Crystal & Symmetry & Functional & Remark & Result & observed \\
\hline
cubic KSi & P$\bar{4}$3n & HSE06 & - & calculated least direct gap 1.82 eV; calculated band gap with spin-orbit coupling 1.82 eV & - \\
CsKNbSe2S & C2/m & HSE06 & - & calculated least direct gap 2.02 eV; calculated band gap with spin-orbit coupling 1.74 eV & - \\
Ba3CrU2O9 & Cm & r2SCAN+U & - & calculated least direct gap 1.21 eV; calculated band gap with spin-orbit coupling 0.85 eV & - \\
monoclinic C$_{4}$H$_{14}$CuK$_{2}$N$_{6}$O$_{8}$ & P2$_{1}$/c & HSE06 & - & calculated least direct gap 4.98 eV & - \\
trigonal OsLiNaCl$_{6}$ & P$\bar{3}$1c & HSE06 & - & calculated least direct gap 1.56 eV & - \\
cubic PbKFr$_{2}$F$_{6}$ & Fm$\bar{3}$m & r²SCAN & - & calculated least direct gap 0.67 eV; calculated band gap with spin-orbit coupling 0.53 eV & - \\
monoclinic C$_{10}$H$_{8}$Cl$_{2}$I$_{2}$N$_{2}$Pt & C2/c & HSE06 & - & calculated least direct gap 3.72 eV; calculated band gap with spin-orbit coupling 3.44 eV; calculated least direct gap with spin-orbit coupling 3.44 eV & - \\
hexagonal NaAs$_{4}$O$_{6}$At & P6/mmm & HSE06 & - & calculated least direct gap 3.77 eV; calculated band gap with spin-orbit coupling 3.04 eV; calculated least direct gap with spin-orbit coupling 3.49 eV & - \\
cubic In$_{5}$AgS$_{8}$ & F$\bar{4}$3m & HSE06 & - & calculated least direct gap 1.01 eV; calculated band gap with spin-orbit coupling 0.94 eV & In5AgS8 (alloy, Fd-3m): band gap = 1.84 eV (ellipsometry) \\
CeRhSb & F-43m & r²SCAN & - & calculated least direct gap 0.34 eV; calculated band gap with spin-orbit coupling 0.25 eV & - \\
monoclinic Ba$_{2}$GeF$_{8}$ & C2/m & HSE06 & - & calculated least direct gap 8.50 eV; calculated band gap with spin-orbit coupling 8.50 eV & - \\
monoclinic NpBr$_{4}$ & P2/c & HSE06 & - & calculated least direct gap 2.36 eV & - \\
monoclinic KCrUO$_{9}$N & P2$_{1}$/c & r²SCAN & - & calculated least direct gap 2.52 eV; calculated band gap with spin-orbit coupling 2.24 eV & - \\
orthorhombic NbCu$_{2}$Cs$_{2}$Te$_{4}$ & C222 & HSE06 & - & calculated least direct gap 0.58 eV & - \\
orthorhombic ThTl$_{3}$F$_{7}$ & Cmcm & r²SCAN & - & calculated least direct gap 3.58 eV; calculated band gap with spin-orbit coupling 3.38 eV & - \\
monoclinic YNd$_{2}$K$_{3}$Se$_{6}$ & C2/m & HSE06 & 4f levels left out & calculated least direct gap 3.12 eV & - \\
rhombohedral BiFrF$_{6}$ & R$\bar{3}$ & HSE06 & - & calculated least direct gap 5.40 eV; calculated band gap with spin-orbit coupling 4.59 eV; calculated least direct gap with spin-orbit coupling 4.64 eV & - \\
monoclinic PaAg$_{2}$LiS$_{4}$ & P2/m & HSE06 & - & calculated least direct gap 1.57 eV; calculated band gap with spin-orbit coupling 1.38 eV; calculated least direct gap with spin-orbit coupling 1.38 eV & - \\
monoclinic Zn$_{2}$BiLi$_{3}$O$_{6}$ & C2/m & r²SCAN & - & calculated least direct gap 2.08 eV; calculated band gap with spin-orbit coupling 2.00 eV & - \\
KZn2TlSb2 & P-3m1 & HSE06 & - & calculated least direct gap 1.18 eV; calculated band gap with spin-orbit coupling 0.69 eV; calculated least direct gap with spin-orbit coupling 1.05 eV & - \\
monoclinic Mn$_{3}$SnP$_{4}$O$_{16}$ & Pm & HSE06 & - & calculated least direct gap 1.47 eV; calculated band gap with spin-orbit coupling 1.10 eV & - \\
monoclinic CdF$_{2}$·2H$_{2}$O & C2/m & HSE06 & - & calculated least direct gap 6.06 eV; calculated band gap with spin-orbit coupling 5.90 eV & - \\
monoclinic GaRb$_{2}$CsO$_{3}$ & C2/m & HSE06 & - & calculated least direct gap 4.13 eV; calculated band gap with spin-orbit coupling 4.13 eV & - \\
orthorhombic Cu$_{2}$SrSiS$_{4}$ & I222 & HSE06 & - & calculated least direct gap 1.90 eV; calculated band gap with spin-orbit coupling 1.89 eV & Cu2SrSiS4 (P31): smallest direct gap = 3.4 eV (powder, diffuse reflectance); Cu2SrSiS4 (trigonal): band gap = 3.4 eV \\
orthorhombic GaY$_{4}$SbS$_{9}$ & Aea2 & HSE06 & - & calculated least direct gap 3.19 eV; calculated band gap with spin-orbit coupling 3.10 eV; calculated least direct gap with spin-orbit coupling 3.12 eV & GaY4SbS9 (orthorhombic): band gap = 2.06 eV \\
CaLaCr2O6 & Pmn21 & r2SCAN+U & - & calculated least direct gap 0.33 eV & - \\
monoclinic TlRbCs$_{2}$Br$_{6}$ & P2$_{1}$/c & r2SCAN+rVV10 & - & calculated least direct gap 2.27 eV; calculated band gap with spin-orbit coupling 2.08 eV & - \\
orthorhombic ScCs$_{3}$As$_{2}$ & Ibam & r2SCAN+rVV10 & - & calculated least direct gap 0.92 eV & - \\
monoclinic C$_{5}$H$_{12}$ClNO & P2$_{1}$/c & r2SCAN+rVV10 & - & calculated least direct gap 6.38 eV & - \\
triclinic C$_{16}$H$_{22}$La$_{2}$O$_{14}$P$_{4}$ & P$\bar{1}$ & HSE06 & - & calculated least direct gap 4.92 eV; calculated band gap with spin-orbit coupling 4.92 eV & - \\
orthorhombic TiLu$_{2}$O$_{5}$ & Pnma & HSE06 & - & calculated least direct gap 4.89 eV; calculated band gap with spin-orbit coupling 4.83 eV; calculated least direct gap with spin-orbit coupling 4.87 eV & - \\
hexagonal SiC & P6$_{3}$mc & GW (G₀W₀@r2SCAN) & - & calculated least direct gap 4.45 eV; quasiparticle weight at valence top 0.80; quasiparticle weight at conduction bottom 0.83 & SiC (3C, F-43m): smallest direct gap = 6.0 eV (298 K) \\